DFT results

PET-OMAD-S (machine-learned potential) predicts that FeSi-type RuSi (P213) has a volume of 13 Å³ per atom.
DFT (PBEsol) gives RuNi (#166) a volume of 12 Å³ per atom.
r2SCAN meta-GGA gives Li2CN2 (I4/mmm) (-1% uniaxial strain along [001]) a volume of 12 Å³ per atom. As measured, unstrained Li2CN2 (I4/mmm) has a volume of 11.78 Å³/atom (diffraction).
PET-OMat-S (machine-learned potential) gives TiAl₃ (#65) a volume of 16 Å³ per atom.
DFT (PBEsol) gives TaNbCN (#156) a volume of 13 Å³ per atom.
r2SCAN meta-GGA gives AlWMoNi (#216) a volume of 14 Å³ per atom.
PET-OMAD-S (machine-learned potential) predicts that MoP (#187) (+1.5% uniaxial strain along [1-100]) has a volume of 14 Å³ per atom. Experiment gives unstrained MoP (P-6m2) a volume of 14.35 Å³/atom (diffraction).
PET-OMat-S (machine-learned potential) gives Ti₂InC (#194) (+2% biaxial strain in the (0001) plane) a volume of 16 Å³ per atom.
PET-OMAD-S (machine-learned potential) predicts that tetragonal TiH₂ (at 9 GPa) has a volume of 7 Å³ per atom. When TiH2 (I4/mmm) at ambient pressure is measured, the volume is 7.25 Å³/atom (diffraction).
PET-OMAD-S (machine-learned potential) gives LaPO4 (I41/amd) a volume of 14 Å³ per atom. In the lab, LaPO4 (P21/c) shows a volume of 12.79 Å³/atom (diffraction).
DFT (PBEsol) gives antiperovskite Ca₃GeN a volume of 22 Å³ per atom. In the lab, it shows a volume of 21.53 Å³/atom (diffraction).
rSCAN predicts that Na2BrCl (P4/mmm) has a volume of 24 Å³ per atom.